Calculations on Ba2Cd3O5 (No. 71) with hybrid DFT (HSE06) yield a theoretical minimum direct band gap of 2.25 eV and a theoretical band gap with SOC of 1.60 eV.
With DFT (r2SCAN), we obtain for RbNaY2O4 (P63mc) a theoretical minimum direct band gap of 4.52 eV.
With hybrid DFT (HSE06), we obtain for DyAl3C3 (Pnma) (remark: 4f levels left out) a theoretical minimum direct band gap of 0.85 eV and a theoretical band gap with SOC of 0.66 eV.
Calculations on Ag2ZrSiO5 (Pnma) with HSEsol yield a theoretical minimum direct band gap of 2.82 eV, a calculated density of 6.16 g cm⁻³ and a ΔE vs. competing phases of 55 meV per atom.
With r²SCANh, we obtain for PdTiTa2(PO4)6 (R3) a theoretical minimum direct band gap of 3.21 eV, a theoretical band gap with SOC of 3.18 eV, a calculated density of 3.97 g cm⁻³ and a ΔE vs. competing phases of -2 meV per atom.
Calculations on BaSr3In2O6Cl2 (P-421m) with hybrid DFT (HSE06) yield a theoretical minimum direct band gap of 3.68 eV and a theoretical band gap with SOC of 3.68 eV.
With r²SCAN+D4, we obtain for Ge2Si5H2 (Cm) a theoretical minimum direct band gap of 1.14 eV.
With hybrid DFT (HSE06), we obtain for PbZrO4 (P2/c) a theoretical minimum direct band gap of 3.45 eV.
Calculations on CuZnGeO4 (No. 91) with r²SCANh yield a theoretical minimum direct band gap of 2.59 eV, a calculated density of 6.15 g cm⁻³ and a ΔE vs. competing phases of 13 meV per atom.
With hybrid DFT (HSE06), we obtain for barium hexafluorosilicate (BaSiF6) (No. 166) a theoretical minimum direct band gap of 10.17 eV.
With hybrid DFT (HSE06), we obtain for zinc-blende beryllium polonide a theoretical minimum direct band gap of 2.53 eV and a theoretical band gap with SOC of 1.37 eV.
With LAK, we obtain for SrZn2P2 (P-3m1) a theoretical minimum direct band gap of 1.59 eV and a theoretical band gap with SOC of 1.45 eV. When SrZn2P2 (P-3m1) is measured, the smallest direct gap is 1.89 eV (powder, diffuse reflectance) and the band gap is 1.7 eV (powder, diffuse reflectance).
With hybrid DFT (HSE06), we obtain for Na2TeO3 (P21/c) a theoretical minimum direct band gap of 4.39 eV and a theoretical band gap with SOC of 4.31 eV.
With hybrid DFT (HSE06), we obtain for GaAlO3 (No. 148) a theoretical minimum direct band gap of 6.22 eV, a theoretical band gap with SOC of 6.08 eV, a calculated density of 5.32 g cm⁻³ and a ΔE vs. competing phases of 19 meV per atom. When GaAlO3 (alloy, R-3c) is measured, the band gap is 6.45 eV (film, XPS energy-loss onset).
With HSE06+D3, we obtain for Hg2CdSeS2 (No. 36) a theoretical minimum direct band gap of 0.88 eV, a theoretical band gap with SOC of 0.84 eV, a calculated density of 7.04 g cm⁻³ and a ΔE vs. competing phases of 23 meV per atom.
Calculations on SrCaHf2O6 (P21/m) with r²SCAN+rVV10 yield a theoretical minimum direct band gap of 4.83 eV.
Calculations on Ca5Pd7O12 (No. 51) with r²SCANh yield a theoretical minimum direct band gap of 0.78 eV, a theoretical band gap with SOC of 0.71 eV, a calculated density of 6.63 g cm⁻³ and a ΔE vs. competing phases of 47 meV per atom.
With HSE06+D3, we obtain for As2Se3 (P21/c) a theoretical minimum direct band gap of 1.92 eV, a theoretical band gap with SOC of 1.68 eV, a calculated density of 5.42 g cm⁻³ and a ΔE vs. competing phases of -35 meV per atom. In experiments on it, the band gap is 1.99 eV (an indirect gap, at 10 K, by electroabsorption, on a single crystal) and the density is 4.85 g/cm³ (monoclinic, single crystal, 293 K). In experiments on As2Se3 (phase not stated), the smallest direct gap is 2.2 eV (single crystal, optical absorption and photoconduction).
With hybrid DFT (HSE06), we obtain for Cs3Li2GeAsP2 (No. 12) a theoretical minimum direct band gap of 1.74 eV and a theoretical band gap with SOC of 1.69 eV.
With HSE06+D3, we obtain for HgZn(SH)SCl (P21/m) a theoretical minimum direct band gap of 2.62 eV, a theoretical band gap with SOC of 2.61 eV, a calculated density of 4.89 g cm⁻³ and a ΔE vs. competing phases of 36 meV per atom.
Calculations on Tl6HgMoP8O16F16 (No. 12) with hybrid DFT (HSE06) yield a theoretical minimum direct band gap of 2.78 eV.
Calculations on RbBaZrNbO6 (No. 131) with hybrid DFT (HSE06) yield a theoretical minimum direct band gap of 3.74 eV.
With hybrid DFT (HSE06), we obtain for KMnS2 (No. 2) a theoretical minimum direct band gap of 1.95 eV.
Calculations on NaOH (P4/nmm) with hybrid DFT (HSE06) yield a theoretical minimum direct band gap of 5.38 eV.
With hybrid DFT (HSE06), we obtain for KZn2Ta2F15 (No. 167) a theoretical minimum direct band gap of 6.36 eV and a theoretical band gap with SOC of 6.19 eV.
With hybrid DFT (HSE06), we obtain for vanadium pentoxide (V2O5) (No. 84) a theoretical minimum direct band gap of 3.99 eV. Experiment gives V2O5 (Pmmn) a smallest direct gap of 2.3 eV (powder, diffuse reflectance).
Calculations on Ca3Mg3Te2O12 (No. 230) with hybrid DFT (HSE06) yield a theoretical minimum direct band gap of 5.07 eV.
Calculations on Na3ScCl6 (No. 1) with hybrid DFT (HSE06) yield a theoretical minimum direct band gap of 4.97 eV.
Calculations on BeGaAlSiN4 (Pc) with hybrid DFT (HSE06) yield a theoretical minimum direct band gap of 5.68 eV.
Calculations on CsRbLiPO4 (No. 62) with hybrid DFT (HSE06) yield a theoretical minimum direct band gap of 5.80 eV.
Calculations on silver monofluorophosphate (Ag2PO3F) (No. 15) with hybrid DFT (HSE06) yield a theoretical minimum direct band gap of 2.70 eV and a theoretical band gap with SOC of 2.65 eV.
With hybrid DFT (HSE06), we obtain for K3NaSn2Se (Fd-3m) a theoretical minimum direct band gap of 2.17 eV and a theoretical band gap with SOC of 2.06 eV.